With HSE03, we obtain for 2H-WSe2 (P63/mmc) (-4.5% biaxial strain in the (0001) plane, other dimensions held) a theoretical smallest direct gap of 1.801 eV. Experiment gives WSe2 (P63/mmc) a smallest direct gap of 1.69 eV (as the energy of the A exciton, extrapolated to 0 K, by reflectance contrast spectroscopy, on a flake 20 nm thick).